compound, symmetry, case, functional, computed band gap [eV], measured
Be2N3V, Cc, -, QSGW, 3.06, -
KSr3Ta4O12, P4/mmm, -, r2SCAN meta-GGA, 0.00, -
Cu2Se, P4212, -, HSE06 hybrid DFT, 0.00, "Cu2Se (phase not stated): band gap 1.2 eV (298 K, direct)"
Mg5S4Se, R3m, -, HSE06 hybrid DFT, 3.73, -
BaO12Sr3Ti4, P4/mmm, -, r2SCAN+rVV10, 2.23, "Ba0.25Sr0.75TiO3 (alloy, Pm-3m): band gap 3.4 eV (film, UV-vis spectrophotometry)"
Ge3Mg3S2Se4, P-3m1, -, HSE06+D3, 0.57, -
delafossite AgCrO2, R-3m, -, HSE06 hybrid DFT, 2.99, band gap 1.68 eV
HfOSe, P213, -, HSE06 hybrid DFT, 3.40, -
N6Sn2TiZn3, Pmc2_1, -, HSE06 hybrid DFT, 2.24, -
pyrite IrTe2, -, -, r2SCAN+rVV10, 0.00, "IrTe2 (C2/m): band gap 0 eV (a metal, no gap)"
AlO6ScTe, P321, -, HSE06 hybrid DFT, 5.34, -
LiZrIrSn, F-43m, -, DD-r2SCANH with spin-orbit coupling, 2.06, -
YGaTe2, R-3m, -, r2SCAN+rVV10, 0.00, -
HNi2, Pnnm, -, r2SCAN meta-GGA, 0.00, -
K3LiCuSiAs3, P21/m, -, r2SCAN+rVV10, 0.51, -
HgSe3Zn2, Cmc2_1, -, HSE06 hybrid DFT, 1.45, -
Be2B2O5, C2, -, HSE06 hybrid DFT, 8.50, -
ThHfN2, R-3m, -, DFT (PBEsol), 0.00, -
O4SnTi, Pmma, -, r2SCAN+U, 2.55, -
wurtzite MgTe, P6_3mc, start: r²SCAN, GW (G0W0 from r2SCAN), 4.07, "band gap 3.49 eV (β, wurtzite, direct)"
AuCs8In5Tl6, P6_3/m, -, r2SCAN+rVV10, 0.80, -
Ba3Gd2W2O12, Pn-3m, -, HSE06 hybrid DFT, 3.84, -
O11SnSrV2W, Cc, -, DD-RSH-CAM with spin-orbit coupling, 6.03, -
C3Si, C2/m, -, HSE06 hybrid DFT, 0.70, -